First-principles data

MoNbSe$_{4}$ (Cm, No. 8) was studied in GFN1-xTB (tight binding), where its mean atomic volume equals 18 Å^3/atom.

Within PBE+D3(BJ), ZnGeN2 (R-3m) is found to have an elastic constant C$_{13}$ of 81.45 GPa, an elastic constant C$_{33}$ of 405.7 GPa, an elastic constant C$_{44}$ of 55.95 GPa, a Poisson's ratio from the Hill-averaged bulk and shear moduli of 0.281, an isotropic aggregate V$_{P}$ of 6.959 km/s and an isotropic aggregate V$_{S}$ of 3.840 km/s.

Sm5Co2Ni15Ge8 (Amm2) was studied in DFT (PBE), where its heat of formation equals -0.5 eV atom⁻¹.

Within DFT (PBEsol), HfGe2SiO8 (Cmmm) (+1.2% uniaxial strain along [010]) is found to have a mean atomic volume of 10 Å^3/atom.

In the lab, ZnS (P63mc) shows a band gap of 3.91 eV (2H, 2 K, gap at Gamma). Within optB88-vdW, wurtzite ZnS (P6$_{3}$mc, No. 186) (starting from the wurtzite structure) is found to have a calculated band gap of 2.0 eV.

Within DFT (PBE), Al$_{5}$Cu$_{4}$Ag (C2/m, No. 12) (uniaxial [010] strain of +2.4%) is found to have a N(E) within ~0.2 eV of E$_{F}$ of 0.225 states/eV per atom, a strain energy E$_{s}$ of 3.488 meV per atom and a uniaxial stress σ (positive in tension) of 3.292 GPa.

Within DFT (PBEsol), Be (P6$_{3}$/mmc, No. 194) (P = 8 GPa) is found to have a lowest zone-center optical phonon frequency (negative if imaginary) of 495.2 cm⁻¹.

Ga$_{3}$AsSb$_{2}$ (Imm2, No. 44) was studied in MACE-MPA-0 (machine-learned potential), where its mean atomic volume equals 28 Å^3/atom.

Measurements on CsH (Fm-3m) find a volume of 32.40 Å³/atom (diffraction). rock-salt CsH (Fm-3m) was studied in PBE+D3(BJ), where its mean atomic volume equals 32 Å^3/atom.

Within DFT (PBE), Cd$_{2}$Pb$_{8}$S$_{5}$Te$_{5}$ (Cm, No. 8) (uniaxial [100] strain of +2%) is found to have a largest Cd–ligand distance in the first coordination shell of 2.930 angstrom and an average strain perpendicular to the loading direction of -0.305 %.

Measurements on ZnF2 (P42/mnm) at ambient pressure find a band gap of 7.0 eV. Within GW (G₀W₀@PBEsol), ZnF$_{2}$ (Fm-3m, No. 225) (P = 2.5 GPa) is found to have a calculated E$_{g}$^dir of 7.578 eV.

Within SevenNet-l3i5+D3(BJ) (machine-learned potential), AlB6N7 (Fmm2) (remark: without LO-TO splitting) is found to have a maximum zone-center phonon frequency (no LO-TO splitting) of 1376 cm⁻¹.

In the lab, unstrained Se (P3121) shows a band gap of 1.74 eV. Within HSE06 hybrid DFT, Se (P3$_{1}$21, No. 152) (+2% isotropic strain within the (0001) plane) is found to have a calculated band gap of 1.3 eV.

MoTi$_{2}$N$_{3}$ (P-3m1, No. 164) was studied in MACE-MPA-0 (machine-learned potential), where its mean atomic volume equals 10 Å^3/atom.

A two-dimensional (2D) nanosheet of WSeTe (uniaxial strain of +1% in the sheet plane, transverse to the shortest primitive vector) was studied in DFT (PBEsol), where its calculated band gap equals 1.4 eV.

Experiment gives In0.5Al0.5N (alloy, wurtzite, P63mc) an optical gap of 2.56 eV (film, sputtered on sapphire, degenerate n-type 10^20-10^21 cm-3, Burstein-Moss shifted). ordered In$_{0.5}$Al$_{0.5}$N (P3m1, No. 156) (using the InGaN$_{2}$ cell parameters) was studied in HSE06+D3(BJ), where its calculated E$_{g}$^dir equals 1.627 eV.

TiZrPb$_{2}$O$_{6}$ (P4/mmm, No. 123) was studied in mBJ, where its calculated E$_{g}$^dir equals 2.410 eV.

WMo (Cmmm) (-0.75% biaxial strain in the (010) plane) was studied in DFT (PBE), where its N(E) within ~0.2 eV of E$_{F}$ equals 0.532 states/eV per atom, its ⟨v$_{F}$⟩ equals 7.548 10⁵ m/s and its average in-plane normal stress (+ tensile, − compressive) equals -3.614 GPa.

As measured, AlSb (F-43m) has a volume of 28.86 Å³/atom (diffraction). Within SCAN, cubic AlSb is found to have a mean atomic volume of 29 Å^3/atom.

HfSc$_{2}$SrO$_{6}$ (Imm2, No. 44) (P = 8 GPa) was studied in DFT (PBEsol), where its hole effective mass (harmonic mean over directions) equals 1.120 m_0.

In experiments on ScS (Fm-3m), the volume is 17.23 Å³/atom (diffraction). Within PW91, B1 ScS is found to have a mean atomic volume of 18 Å^3/atom.

Ru$_{2}$CaSrO$_{6}$ (Imm2, No. 44) was studied in r2SCAN meta-GGA, where its N(E) within ~0.2 eV of E$_{F}$ equals 0.276 states/eV per atom, its spin polarization near the Fermi level equals -99.64 % and its maximum local spin moment equals 1.455 μB.

Within DFT (PBEsol), ordered In$_{1.5}$Al$_{0.5}$O$_{3}$ (R3, No. 146) (+1.6% isotropic strain within the (0001) plane) is found to have a strain energy E$_{s}$ of 6.415 meV per atom and an average in-plane normal stress (+ tensile, − compressive) of 5.725 GPa.

Ti$_{2}$SnBa$_{3}$O$_{9}$ (P4/mmm, No. 123) (P = 15 GPa) was studied in DFT (PBEsol), where its mean atomic volume equals 12 Å^3/atom.